At the DFT (r2SCAN) level, MgZnO2 (space group P3m1) shows a computed widest gap near the Fermi level of 2.088 eV and a computed gap between filled and empty levels of 2.088 eV. As measured, MgZnO2 (alloy, P63mc) has a band gap of 4.5 eV (film).

At the SG4 level, tetragonal Mn3V2Ta (space group P4/mmm) shows a density of states within about 0.2 eV of the Fermi level of 0.375 states/eV per atom.

At the DFT-LDA level, a (100)-oriented surface of orthorhombic BiScO3 (space group Pnma) (11.7 Å film) (remark: doubtful: it includes the strain energy of another functional's geometry) shows a surface energy of 1.2 J/m².

According to DFT (PBEsol), neutral interstitial Si in orthorhombic PdPt3Ca2Si4 (space group C222) (30-atom cell, from the pure elements) (remark: doubtful) has a formation energy of 2.0 eV.

According to HSE12s, the (100) surface of Ba6CaMg (space group I4/mmm) (6.4 Å film) has a density of states within about 0.2 eV of the Fermi level of 0.911 states/eV per atom.

At the DFT (r2SCAN) level, SrAs (space group P-6m2) shows a lattice constant a of 4.856 Å, a lattice constant c of 6.092 Å, a density of 4.338 g/cm³, a mean distance to the nearest neighbour of 2.912 Å and a shortest distance between two atoms of 2.627 Å.

According to HSE12s, a (010)-oriented surface of orthorhombic CuCo3Nb2 (space group Ama2) (12.3 Å film) has a work function of 4.1 eV.

At the DFT (PBEsol) level, MgCd3Sc6Ag2 (space group I4mm) shows a longitudinal speed of sound in a polycrystal of 4.675 km/s, a transverse speed of sound in a polycrystal of 2.536 km/s and an elastic Debye temperature of 306.8 K.

At the SG4 level, a (100)-oriented surface of monoclinic Zn3Ag2Au6 (space group C2/m) (4.6 Å film) (remark: doubtful: it includes the strain energy of another functional's geometry) shows a surface energy of 1.2 J/m².

At the hybrid DFT (HSE06) level, a W dopant on a Re site (7-fold site) in monoclinic ReI3 (space group P21/m) (1 in 6) shows a computed gap between filled and empty levels of 0.764 eV, a net spin moment of the cell of 1 μB and a largest spin moment on one atom of 0.752 μB.

At the hybrid DFT (HSE06) level, a neutral S vacancy (next to 1 Mg and 3 Zn) in MgZn2S3 (space group P31m) (36-atom cell, from the pure elements) (remark: doubtful: it includes the strain energy of another functional's geometry) shows a formation energy of 4.0 eV.

At the DFT (r2SCAN) level, a (110)-oriented surface of tetragonal Fe5V4Nb (space group P4/mmm) (5.9 Å film) (remark: doubtful) shows a net magnetic moment of 0.3 μB per atom.